Calculated properties

We ran PET-OMat-S (machine-learned potential) on Na3TaSe4 in I-43m and found that its volume is 26.8 A^3/atom.
When rocksalt cesium chloride in Fm-3m is calculated with LAK, the calculated Eg is 5.27 eV. Experiment gives CsCl (Pm-3m) a band gap of 8.1 eV.
When Mn2P2S3Se3 in R3 (+3% biaxial strain in the (0001) plane) is calculated with rev-vdW-DF2, the largest single-site spin moment (m_max) is 4.191 μ_B, the elastic strain energy is 13.66 meV/atom and the ⟨σ∥⟩ (tension positive) is 3.348 GPa. Experiment gives unstrained MnPS1.5Se1.5 (alloy, layered rhombohedral, MnPSe3 type, R-3) an ordered moment of 4.37 μB (for Mn, 15 K, neutron magnetic PDF).
When GaAlAsSb in R3m (+2% biaxial strain in the (0001) plane) is calculated with PET-OMat-S (machine-learned potential), the elastic strain energy is 7.267 meV/atom and the ⟨σ∥⟩ (tension positive) is 2.114 GPa.
We ran PBE+D3(BJ) on ordered W0.25Mo0.75S1.25Se0.75 in Pm (uniaxial [010] strain of +2%) (remark: without LO-TO splitting) and found that its highest optical phonon frequency at Γ is 435 cm^-1.
We ran PET-MAD-S 1.6 (machine-learned potential) on PtSe in P42/m and found that its volume is 19.9 A^3/atom.
We ran revPBE on Gd2AuSn4 in P-4m2 (+2.4% uniaxial strain along [100]) and found that its calculated Eg is 0.00 eV.
When NbNiSi in F-43m (4.5 GPa) is calculated with PET-OMAD-S (machine-learned potential), the volume is 14.4 A^3/atom.
We ran PBE+D3(BJ) on ZrPtS4 in P2/m (uniaxial [010] strain of -2%) and found that its distance from S to its farthest first-shell neighbor is 2.548 Å and its average transverse strain is 0.608 %.
We ran DFT (PBE) on ordered PbHf0.5Ti0.5O3 in Pmm2 (ε_biax = -1% in the (001) plane) and found that its calculated Eg is 2.38 eV.
When Ru2CoNiSi8 in Cm is calculated with PET-OMat-S (machine-learned potential), the arithmetic mean of the Voigt and Reuss shear moduli is 55.53 GPa, the Young's modulus (Voigt–Reuss–Hill average) is 149.4 GPa, the Poisson's ratio νH in the Hill approximation is 0.345, the polycrystalline longitudinal elastic wave velocity vl is 6.581 km s⁻¹, the isotropic aggregate VS is 3.199 km s⁻¹ and the elastic-constant Debye temperature TD is 445.2 K.
We ran DFT (LDA) on MoPtSi in F-43m and found that its density of states within about 0.2 eV of the Fermi energy is 1.212 states/eV per atom, its mean carrier speed at the Fermi energy is 2.574 10⁵ m/s, its arithmetic mean of the Voigt and Reuss shear moduli is 7.77 GPa, its Young's modulus (Voigt–Reuss–Hill average) is 23.03 GPa, its elastic tensor component C11 is 220.7 GPa and its elastic tensor component C12 is 212.6 GPa.
We ran AM05 on KRuO4 in I41/a and found that its net magnetic moment μ is 0.16 Bohr magnetons per atom.
We ran rigid-ion Morse (force field) on Ca2ZrTiO6 in P4/mmm and found that its bulk modulus B is 181 GPa.
When CoCu2Al2 in R3m is calculated with SevenNet-l3i5 (machine-learned potential) (remark: without LO-TO splitting), the highest optical phonon frequency at Γ is 415 cm^-1.
We ran DFT (PBEsol) on GaBAl4N6 in Cm and found that its CBM effective mass is 0.33 m_0.